* famatinite Cu<sub>3</sub>SbS<sub>4</sub> in I-42m, #121: PBE density of states within about 0.2 eV of the Fermi level 0.289 states/eV per atom
* CrB-type nickel monoboride, -1.6% biaxial strain in the (100) plane: PBEsol electron-phonon coupling constant λ 0.189, electrons' mean free path at 300 K 13.49 nm
* strontium digallide in P6/mmm, #191: RPBE energy of formation -0.48 eV per atom
* LiCu2Al in Fm-3m: r2SCAN (remark: doubtful: it includes the strain energy of another functional's geometry) energy of formation -0.21 eV per atom
* indium monotelluride-II, at 3 GPa: PBEsol lattice constant a 6.051 Å, density 7.267 g/cm³, mean distance to the nearest neighbour 3.026 Å, shortest distance from In to its first shell of neighbours 3.026 Å, longest distance from In to its first shell of neighbours 3.026 Å, change in volume -5.187 % [expt.: InTe (Fm-3m) at ambient pressure: a = 6.16 Å (diffraction); InTe (I4/mcm) at ambient pressure: density 6.29 g/cm³ (298 K)]
* hexagonal diamond silicon in P6<sub>3</sub>/mmc, #194: GW (G0W0 from PBE) calculated smallest direct gap 1.650 eV [expt.: Si (phase not stated): smallest direct gap 3.4 eV (4 K)]
* CuAu-ordered GaAs<sub>0.5</sub>P<sub>0.5</sub>: MS2 volume 21.8 Å³ per atom
* Ti2AgAl in P3m1: PET-MAD-S 1.6 (machine-learned potential) (remark: without LO-TO splitting) top optical phonon 287 cm⁻¹
* zinc-blende aluminum antimonide, at 2 GPa: PBEsol bulk modulus 62 GPa [expt.: AlSb (F-43m) at ambient pressure: bulk modulus 58.2 GPa]
* ScGaN2 in R-3m, -1% biaxial strain in the (0001) plane: PBEsol lattice constant a 3.074 Å, lattice constant c 14.82 Å, density 5.859 g/cm³, mean distance to the nearest neighbour 2.149 Å, shortest distance from Sc to its first shell of neighbours 2.189 Å, longest distance from Sc to its first shell of neighbours 2.189 Å
* epsilon-HfH2 in I4/mmm, -1.6% biaxial strain in the (001) plane: PBEsol volume 8.4 Å³ per atom [expt.: unstrained HfH2 (I4/mmm): volume 8.79 Å³/atom (diffraction)]
* ordered Ge<sub>0.25</sub>Si<sub>0.75</sub> in P3m1, #156: revTPSS volume 20.8 Å³ per atom
* antifluorite sodium oxide: PBE (remark: doubtful) hole mass (harmonic mean over directions) 1.320 m_e
* In<sub>2</sub>Au in Fm-3m, #225: PBEsol density of states within about 0.2 eV of the Fermi level 0.347 states/eV per atom, mean Fermi velocity 11.40 10⁵ m/s, Drude plasma energy (mean over directions) 7.386 eV, resistivity times mean free path, ρλ (mean over directions) 11.18 10⁻¹⁶ Ω m²
* Cd<sub>2</sub>MgS<sub>3</sub> in P3m1, #156: PBEsol calculated band gap 1.50 eV
* w-indium nitride, -1.2% biaxial strain in the (0001) plane: PBEsol on HSE06 bands with spin–orbit coupling electron mobility at 300 K (mean over directions) 4365 cm²/(V s), electron mobility at 300 K (in the strained plane, on average) 4198 cm²/(V s), electron mobility at 300 K (normal to the strained plane) 4700 cm²/(V s), hole mobility at 300 K (mean over directions) 61.76 cm²/(V s), hole mobility at 300 K (in the strained plane, on average) 68.88 cm²/(V s), hole mobility at 300 K (normal to the strained plane) 47.50 cm²/(V s) [expt.: unstrained InN (wurtzite, P63mc): electron mobility 3200 cm²/(V s), hole mobility 30 cm²/(V s) (300 K)]